{"formula": "Ba3ZrSn2O9 (barium zirconium tin oxide)", "sg": "Pmmm, #47", "case": "fixed Pb3ZrSn2O9 cell", "xc": "HSE06@PBE", "calculated E_g [eV]": 3.51}
{"formula": "SrLaInO4 (strontium lanthanum indium oxide)", "sg": "I4mm, #107", "xc": "r2SCAN meta-GGA", "calculated E_g [eV]": 3.26}
{"formula": "HfZr3Mo2N6 (hafnium zirconium molybdenum nitride)", "sg": "P-3m1, #164", "xc": "WC", "calculated E_g [eV]": 0.00}
{"formula": "NaLiZnO2 (sodium lithium zinc oxide)", "sg": "I4mm, #107", "case": "external pressure of 7.5 GPa", "xc": "DFT (PBE)", "calculated E_g [eV]": 2.01}
{"formula": "SbNbO4", "sg": "P21/c, #14", "case": "starting from the P21/c structure", "xc": "r2SCAN meta-GGA", "calculated E_g [eV]": 2.57, "observed": "SbNbO4 (Pna21): band gap 3.1 eV (powder)"}
{"formula": "InAlN2", "sg": "P3m1", "xc": "GW (G0W0 from PBE)", "calculated E_g [eV]": 1.68, "observed": "Al0.5In0.5N (alloy, wurtzite, P63mc): optical gap 2.56 eV (film, sputtered on sapphire, degenerate n-type 10^20-10^21 cm-3, Burstein-Moss shifted)"}
{"formula": "KLiTa2O6 (potassium lithium tantalum oxide)", "sg": "R3, #146", "case": "+1.5% biaxial strain in (0001), no Poisson relaxation", "xc": "r2SCAN meta-GGA", "calculated E_g [eV]": 3.22}
{"formula": "Bi2O3 (bismuth oxide)", "sg": "Fdd2, #43", "xc": "HSE06@PBE", "calculated E_g [eV]": 3.09, "observed": "Bi2O3 (α, monoclinic, P21/c): band gap 2.85 eV"}
{"formula": "Pb2SeTe", "sg": "R-3m, #166", "xc": "DFT (PBEsol)", "calculated E_g [eV]": 0.54, "observed": "PbSe0.5Te0.5 (alloy, Fm-3m): band gap 0.3 eV (300 K, optical gap)"}
{"formula": "AlGaF6", "sg": "R-3", "case": "+2.25% biaxial strain in the (0001) plane", "xc": "GW (G0W0 from PBE)", "calculated E_g [eV]": 10.05}
{"formula": "GeSi3O8", "sg": "Immm, #71", "case": "(010) in-plane biaxial strain of +1.5%", "xc": "r2SCAN meta-GGA", "calculated E_g [eV]": 4.36}
{"formula": "W2MoS3Se3", "case": "sheet", "xc": "HSE03", "calculated E_g [eV]": 1.99}
{"formula": "Hf3GeO8", "sg": "Cmmm, #65", "xc": "HSE06 hybrid DFT", "calculated E_g [eV]": 4.22}
{"formula": "SrBaTi2O6 (strontium barium titanium oxide)", "sg": "P4/mmm, #123", "case": "(001) in-plane biaxial strain of -1%", "xc": "PBE0", "calculated E_g [eV]": 4.05, "observed": "Ba0.5Sr0.5TiO3 (alloy, Pm-3m): optical gap 3.96 eV (film)"}
{"formula": "Ga4TeSe3", "sg": "P-3m1, #164", "case": "sheared by +6.75% between the [11-20] and [0001] axes", "xc": "HSE06@PBE", "calculated E_g [eV]": 1.28}
{"formula": "TiO2 (titanium oxide)", "sg": "P42/nmc, #137", "case": "fixed HfO2 cell", "xc": "GW (G0W0 from LDA)", "calculated E_g [eV]": 2.91, "observed": "unstrained TiO2 (phase not stated): band gap 3.2 eV (pure)"}
{"formula": "ilmenite-type MnNiO3", "sg": "R-3", "case": "+3% uniaxial strain along [1-100]", "xc": "DFT (PBE)", "remark": "not the ground state", "calculated E_g [eV]": 0.24, "observed": "MnNiO3 (rhombohedral, R-3): band gap 2.2 eV (nanostructure, UV-visible absorption)"}
{"formula": "Ga2AlP3 (gallium aluminum phosphide)", "sg": "P3m1, #156", "xc": "r2SCAN meta-GGA", "calculated E_g [eV]": 1.75}
{"formula": "WZ InP", "case": "uniaxial strain ∥ [0001]: +3%", "xc": "r2SCAN meta-GGA", "calculated E_g [eV]": 0.84, "observed": "InP (P63mc): band gap 1.42 eV (nanostructure, 300 K, photoluminescence)"}
{"formula": "Sn2SiGeTe8", "sg": "Pmmm, #47", "xc": "LAK", "calculated E_g [eV]": 0.00}
{"formula": "Ti-Zr-Al compound TiZr2Al", "sg": "R-3m, #166", "xc": "DFT (PBE)", "calculated E_g [eV]": 0.00}
{"formula": "SrGe2Si2", "sg": "P-3m1, #164", "xc": "r2SCAN meta-GGA", "calculated E_g [eV]": 0.00}
{"formula": "Ag2ClI", "sg": "R-3m, #166", "xc": "HSE06@PBE", "calculated E_g [eV]": 1.73}
{"formula": "TiOsP (titanium osmium phosphide)", "sg": "P-62m, #189", "case": "(10-10) in-plane biaxial strain of -2%", "xc": "rSCAN", "calculated E_g [eV]": 0.00, "observed": "unstrained TiOsP (C22 (Fe2P type), P-62m): band gap 0 eV (a metal, no gap)"}
{"formula": "WSi2", "sg": "Fm-3m", "xc": "DFT-LDA", "calculated E_g [eV]": 0.00, "observed": "WSi2 (hexagonal, P6222): band gap 0.4 eV (film, resistivity vs temperature)"}
{"formula": "Ga3PSb2", "sg": "F222, #22", "xc": "DFT (PBEsol)", "calculated E_g [eV]": 0.00}
{"formula": "TiHfMoSi6 (titanium hafnium molybdenum silicide)", "sg": "P2, #3", "xc": "r2SCAN meta-GGA", "calculated E_g [eV]": 0.00}
{"formula": "Ta3VO10 (tantalum vanadium oxide)", "sg": "Pm, #6", "case": "external pressure of 12 GPa", "xc": "DFT-LDA", "calculated E_g [eV]": 1.40}
{"formula": "Pb2ZrTiO6 (lead zirconium titanium oxide)", "sg": "Pmm2, #25", "xc": "GW (G0W0 from PBEsol)", "calculated E_g [eV]": 3.78}
{"formula": "rhombohedral Bi2Se3", "sg": "R-3m", "xc": "r2SCAN+rVV10", "calculated E_g [eV]": 0.59, "observed": "band gap 0.2 eV (trigonal layered, optical measurement)"}
{"formula": "W2Se3S", "case": "sheet, -1% biaxial strain in its plane", "xc": "HSE06@PBE", "calculated E_g [eV]": 2.15}
{"formula": "LaPb2NbO6 (lanthanum lead niobium oxide)", "sg": "Pmm2, #25", "xc": "r2SCAN meta-GGA", "calculated E_g [eV]": 2.20}